We ran LDA on TaSbO5 (space group I4mm) (remark: doubtful: it includes the strain energy of another functional's geometry) and found that its formation enthalpy is -2.16 eV atom⁻¹.
When Hf2ZrTiSe8 (space group I-4) is calculated with SevenNet-l3i5 (machine-learned potential), the formation enthalpy is -1.03 eV atom⁻¹.
We ran PET-OMat-S (machine-learned potential) on Hf4CN3 (space group Pm-3m) and found that its formation enthalpy is -1.64 eV atom⁻¹.
We ran r2SCAN on In5P2As3 (space group Imm2) and found that its formation enthalpy is -0.38 eV atom⁻¹.
When CdZnSn2O6 (space group R3) is calculated with PBEsol (remark: doubtful: it includes the strain energy of another functional's geometry), the formation enthalpy is -1.58 eV atom⁻¹.
When HfVSi4 (space group Amm2) is calculated with PBEsol, the formation enthalpy is -0.50 eV atom⁻¹.
We ran AM05 on InAl4P5 (space group R3m) (remark: doubtful: it includes the strain energy of another functional's geometry) and found that its formation enthalpy is -0.44 eV atom⁻¹.
When BaFeHfO4 (space group I4mm) is calculated with PBEsol, the formation enthalpy is -2.48 eV atom⁻¹.
When L12 FeNi3 (space group Pm-3m) is calculated with SevenNet-0 (machine-learned potential), the formation enthalpy is -0.04 eV atom⁻¹.
We ran PBE+D3(BJ) on NbW3S8 (space group P-6m2) and found that its formation enthalpy is -0.99 eV atom⁻¹.
When Mo4Se3Te5 (space group P3m1) is calculated with r2SCAN+rVV10 (remark: doubtful: it includes the strain energy of another functional's geometry), the formation enthalpy is -0.44 eV atom⁻¹.
When Sc2YN3 (space group Immm) is calculated with PET-OMat-S (machine-learned potential), the formation enthalpy is -1.86 eV atom⁻¹.
When HfNb3CN3 (space group Amm2) is calculated with PBEsol, the formation enthalpy is -1.29 eV atom⁻¹.
We ran PBE on sodium disulfide (space group P63/mmc) and found that its formation enthalpy is -0.23 eV atom⁻¹. Measurements on Na2S2 (P-62m) find a formation enthalpy of -397 kJ/mol, or -1.029 eV/atom (298 K).
When YHF2 (space group P4/mmm) is calculated with SevenNet-l3i5 (machine-learned potential), the formation enthalpy is -2.85 eV atom⁻¹.
We ran PBEsol on NbZrTi2Si4 (space group Pm) and found that its formation enthalpy is -0.83 eV atom⁻¹.
We ran r2SCAN on SrGe2Si2 (space group P-3m1) and found that its formation enthalpy is -0.13 eV atom⁻¹.
We ran BLYP on YCo2Si2 (space group I4/mmm) (remark: doubtful: it includes the strain energy of another functional's geometry) and found that its formation enthalpy is -0.65 eV atom⁻¹.
We ran TPSS on MoAg (space group Cmmm) and found that its formation enthalpy is 0.50 eV atom⁻¹.
We ran r2SCAN on NbAg3 (space group Pm-3m) (remark: doubtful: it includes the strain energy of another functional's geometry) and found that its formation enthalpy is 0.63 eV atom⁻¹.
We ran PBEsol on chalcopyrite LiInTe2 (space group I-42d) and found that its formation enthalpy is -0.58 eV atom⁻¹.
When Na2SnCSiO7 (space group P21/m) is calculated with r2SCAN (remark: doubtful: it includes the strain energy of another functional's geometry), the formation enthalpy is -2.18 eV atom⁻¹.
When Au3SnSb (space group P2/m) is calculated with PBE (remark: doubtful: it includes the strain energy of another functional's geometry), the formation enthalpy is -0.04 eV atom⁻¹.
We ran PBEsol on Hf3TiS8 (space group Cmmm) and found that its formation enthalpy is -1.20 eV atom⁻¹.
When AgCu2Al (space group P3m1) is calculated with PET-MAD-S 1.6 (machine-learned potential), the formation enthalpy is -0.06 eV atom⁻¹.
When Sr2HfLaO6 (space group Fm-3m) is calculated with MACE-MPA-0 (machine-learned potential), the formation enthalpy is -3.03 eV atom⁻¹.
When MgCd3Zn3Se7 (space group R3m) is calculated with LAK (remark: doubtful: it includes the strain energy of another functional's geometry), the formation enthalpy is -0.91 eV atom⁻¹.
When Mg2CdSnO4 (space group Pm) is calculated with LDA (remark: doubtful: it includes the strain energy of another functional's geometry), the formation enthalpy is -1.99 eV atom⁻¹.
When ScYGaN3 (space group Cm) is calculated with PBEsol, the formation enthalpy is -1.27 eV atom⁻¹.
We ran r2SCAN on rock-salt zirconium nitride (space group Fm-3m) and found that its formation enthalpy is -1.94 eV atom⁻¹. Experiment gives ZrN (Fm-3m) a formation enthalpy of -367.8 kJ/mol (powder, combustion calorimetry).
When Cd2SnGeO6 (space group R3) is calculated with PBEsol, the formation enthalpy is -1.45 eV atom⁻¹.
We ran MACE-MPA-0 (machine-learned potential) on AgPt (space group P3m1) and found that its formation enthalpy is -0.01 eV atom⁻¹.